DFT results

formula, symmetry, system, theory, result, measured
orthorhombic Ag₂Se, -, "ε_biax = +1.5% in the (001) plane, all other strains zero", r2SCAN, theoretical band gap 0.00 eV, "unstrained Ag2Se (orthorhombic, P212121): band gap = 0.15 eV"
rhombohedral ordered CdSe₀.₅Te₀.₅, R3m, -, PBE+D3(BJ), VRH shear modulus G 11.64 GPa; isotropic Young's modulus in the Voigt–Reuss–Hill (VRH) scheme 32.26 GPa; energy relative to the P3m1 phase -1.60 meV per atom; Poisson's ratio (Voigt–Reuss–Hill average) 0.386; polycrystalline longitudinal sound velocity 3.298 km s⁻¹, -
hexagonal K₅AgS₃, P-62m, +1.5% (0001) biaxial strain, HSE06@PBE, theoretical E_g (direct) 2.140 eV, -
cubic perovskite PbSnO₃, -, -, PBE0@PBE, theoretical band gap 3.36 eV, "PbSnO3 (Fd-3m): band gap = 2.8 eV (powder, UV-vis diffuse reflectance)"